Simulation summary

[r²SCAN] Ti6Ge5 (space group Ibam), (101) surface: WF = 4.1 eV
[r²SCAN] scheelite-type samarium vanadate: crystal density = 5.90 g/cc, energy relative to competing phases = 21 meV per atom
[r²SCAN] Bi7Al16NbSe32 (bismuth aluminum niobium selenide) (space group No. 79): crystal density = 4.83 g/cc, energy relative to competing phases = 33 meV per atom, atomisation energy per atom = 3.72 eV/atom
[optB86b-vdW] PSe2 (space group No. 5): V/N = 25 Å3/atom
[HSE] NaLaMgWO6 (space group C2/m): V/N = 12 Å3/atom; vs measured: volume 12.05 Å³/atom (diffraction)
[HSE] Ti3SnO8 (titanium tin oxide) (space group No. 3): V/N = 11 Å3/atom
[HSE] defect chalcopyrite mercury gallium telluride (space group No. 82): theoretical electronic band gap = 1.5 eV
[r²SCAN] OsPt15Si8 (osmium platinum silicide) (space group No. 216): bulk modulus B = 235 GPa
[r²SCAN] Bi3AlTa12O36 (space group Cm), (10-1) surface: γ_surf = 1.1 J/m2
[HSE06, as a correction to r2SCAN+rVV10] ordered Hg0.25Cd0.75Se (space group No. 215), (100) surface: HSE06 ionisation potential (IP) = 5.89 eV, hybrid-functional (HSE06) electron affinity at the most stable facet = 4.82 eV
[the study of doping limits (r2SCAN, against HSE06's band edges)] zinc-blende boron phosphide (space group No. 216): p-type Fermi-level pinning energy above the valence-band maximum = -0.94 eV, n-type doping limit (E_CBM − E_F) = -1.01 eV
[HSE] ordered Cd0.2Zn0.8Se0.8S0.2 (space group No. 44): theoretical minimum direct band gap = 2.36 eV
[r²SCAN] CaCuSn3 intermetallic (space group No. 107): crystal density = 6.09 g/cc, energy relative to competing phases = 100 meV per atom, atomisation energy per atom = 3.39 eV/atom, electronic density of states at the Fermi level N(E_F) = 0.27 per eV per atom
[r²SCAN] Nb3Pt intermetallic (space group No. 225): bulk modulus B = 210 GPa
[r²SCAN] MnRu6Al5 intermetallic (space group No. 65): crystal density = 8.33 g/cc, energy relative to competing phases = 3 meV per atom, atomisation energy per atom = 5.55 eV/atom, electronic density of states at the Fermi level N(E_F) = 0.67 per eV per atom
[G₀W₀@r2SCAN (with r2SCAN's spin-orbit coupling added)] HfSnO4 (hafnium tin oxide) (space group No. 65): theoretical G0W0+SOC direct band gap = 4.66 eV, theoretical direct QP gap minus fundamental QP gap (G_0W_0, SOC included) = 0.00 eV